r²SCAN gives M-YTaO4 [C2/c] a ΔHf of -3.56 eV per atom. In experiments on it, the formation enthalpy is -2067 kJ/mol (powder, 298 K, oxide melt solution calorimetry).
optB88-vdW predicts that the (001) surface of anatase-type ZrO2 [I41/amd] (5.3 Å film) has a calculated band-gap energy of 3.40 eV. In experiments on bulk ZrO2 (phase not stated), the band gap is 5.8 eV (indirect).
SevenNet-0 (machine-learned potential) gives the (11-20) surface of SrGeTeS6 [P312] (12.7 Å film) (remark: doubtful: the cells may differ in a second way, such as a distortion that only some of them made, so their differences needn't come from the stated change) an E_surf of -0.43 J/m^2.
PET-OMAD-S (machine-learned potential) gives HfZrSi2SeS [Imm2] an incompressibility of 123 GPa.
DFT-LDA gives ilmenite-type MgSnO3 (0001) (thickness t = 14.1 Å) an ionization potential (IP) of 6.19 eV.
SCAN predicts that a (100) film of TiCu (about 8 Å thick, with Ag for the outermost Cu) has a density of electronic states g(E) within roughly 0.2 eV on either side of the Fermi level of 0.963 states/eV per atom.
DFT-LDA predicts that YIn3N4 [Pm-3m] has a density of electronic states g(E) within roughly 0.4 eV on either side of the Fermi level of 0.041 states/eV per atom.
PW91 predicts that the (010) surface of YScInN3 [Imm2] (4.7 Å film) (remark: doubtful: it includes the strain energy of another functional's geometry) has an E_surf of 0.90 J/m^2.